Computed values

When the (110) face of tetragonal germanium phosphide (film thickness 12.5 Å) is calculated with r2SCAN+D3(BJ), the calculated E_gap is 0.00 eV. Experiment gives bulk GeP (C2/m) a band gap of 0.9 eV. We ran SG4 on the (10-10) face of Ti6GeSi2 (No. 189) (film thickness 5.9 Å) and found that its calculated E_gap is 0.00 eV. We ran HSE06 on cubic barium zirconate and found that its calculated E_gap is 4.72 eV. As measured, it has a band gap of 4.76 eV (cubic perovskite, UV-visible transmittance). When Sn2Si3GeSe12 (No. 1) is calculated with HSE06, the calculated E_gap is 2.19 eV. When the (110) face of Ba4PbAt4 (No. 12) (film thickness 9.6 Å) is calculated with N12-SX, the calculated E_gap is 0.89 eV. When a thin film exposing the (100) face of NbIr2Cu (~8 Å slab cut parallel to {110} of the tetragonal parent structure, with Pd occupying the outermost Cu sites) is calculated with HSEsol+SOC, the calculated E_gap is 0.00 eV. When the (110) face of α-PbO2-type titanium dioxide (film thickness 7.0 Å) is calculated with HSE06, the calculated E_gap is 4.56 eV. When TiO2 (Pbcn) is measured, the band gap is 3.18 eV (powder, nanostructure, valence-loss EELS and UV-VIS diffuse reflectance). We ran HSE06 on Rh6Al2B (No. 225) and found that its calculated E_gap is 0.00 eV.